First-principles data

Formula, Symmetry, System, Functional, Remark, Result, experiment
orthorhombic AsGeSe, Pnna, "2D form, 2 monolayers", HSEsol, -, theoretical smallest direct gap 2.563 eV, -
zinc-blende ZnS, -, -, GGA-PBE, -, formation energy -0.80 eV per atom, "formation enthalpy -203 kJ/mol (zinc blende, 298 K)"
tetragonal Ca₂O₆PbTi, I4/m, -, GGA-PBEsol, -, density 5.761 g/cm³; mean distance to the nearest neighbour 2.057 Å; lattice constant a 5.543 Å; lattice constant c 8.091 Å; mean distance from Ca to its 8 nearest neighbours 2.606 Å, -
orthorhombic Al₃GaN₆Sc₂, Amm2, "C_N center (site 4 of 6), 1-in-12 replacement", GGA-PBEsol, -, substitution energy 4.13 eV, -
orthorhombic S₃TeW₂, Pmn2₁, "2D form, 4 monolayers", PBE+D3(BJ), doubtful, work function 5.64 eV, -
orthorhombic BaIO₂Sc, Cmcm, "(100) slab, 9.1 Å slab", HSEsol, -, ionization potential 5.26 eV, -
zinc-blende GeSi, -, "(110) slab, H-capped slab of thickness 5.9 Å", rSCAN, -, ionization potential 4.90 eV, -
trigonal HgSe₂Zn, P3m1, -, GGA-PBEsol, -, lattice constant a 4.145 Å; lattice constant c 6.877 Å; density 6.880 g/cm³; mean distance to the nearest neighbour 2.503 Å; shortest distance between two atoms 2.442 Å, -
monoclinic Ba₇S₁₂SrZn₄, Pm, -, GGA-PBE, -, density 4.340 g/cm³; mean distance to the nearest neighbour 2.635 Å; lattice constant a 8.860 Å; lattice constant b 4.257 Å; lattice constant c 17.20 Å; β of the conventional cell 90.18 °, -
dyscrasite (Ag₃Sb), Pmm2, "Zn_Ag center (site 2 of 3), -0.5% equibiaxial strain parallel to (001), Zn doping level 16.7%", WC, -, density of states within about 0.4 eV of the Fermi level 0.283 states/eV per atom, -
cuprite (cuprous oxide), -, "neutral Oᵢ center, 24-atom supercell, Cu-rich conditions", GGA-PBE, -, formation energy 1.38 eV, -
hexagonal tungsten disulfide, P6₃/mmc, "2D form, 2 monolayers", HSEsol, -, electron affinity 3.79 eV, "WS2 (R3m): electron affinity 3.62 eV (film, 1 layer, inverse photoemission with UPS)"